Computed values

orthorhombic BiSeO3Cl in Pnma, No. 62 by r²SCAN → atomic volume 18.5 A^3/atom [experiment: BiSeO3Cl (Pna21): volume = 18.27 Å³/atom (diffraction)]
cubic ordered Rb0.25Na0.75CaCl3 in Im-3, No. 204 by r²SCAN+rVV10 shifted to the HSE06 gap → lowest photon energy with direct absorption coefficient α_dir ≥ 10 μm⁻¹ 7.43 eV, direct absorption coefficient at 589 nm 0.00 per μm, ideal solar cell efficiency for a 0.5 μm thick absorber with direct absorption only 0.0 %